DFT results

Compound; Space group; System; Functional; Volume [A^3/atom]; lab value
NaLaTi₂O₆; Fm3̄m; -; rSCAN; 11.6; -
Ga2AlSbAs2; I-4m2; -; PET-OMAD-S (machine-learned potential); 24.6; -
Al; Fm-3m; -; DFT-PBEsol; 16.2; volume 16.60 Å³/atom (diffraction)
In2Ga2As3Sb; R3m; -0.75% uniaxial strain along [0001]; SevenNet-l3i5 (machine-learned potential); 28.2; -
SnGe₃Si₂N₈; Pm; -1.6% biaxial strain in the (001) plane; CHGNet 0.3.0 (machine-learned potential); 12.6; -
cubic perovskite SrTiO₃; -; -; DFT-PBE; 12.3; volume 11.91 Å³/atom (diffraction)
ErMn₄Cu₃O₁₂; Im3̄; -; PBE+U; 10.2; -
CdHg₂ZnS₄; Amm2; +1.5% biaxial strain in the (100) plane; Stillinger-Weber (force field); 24.1; -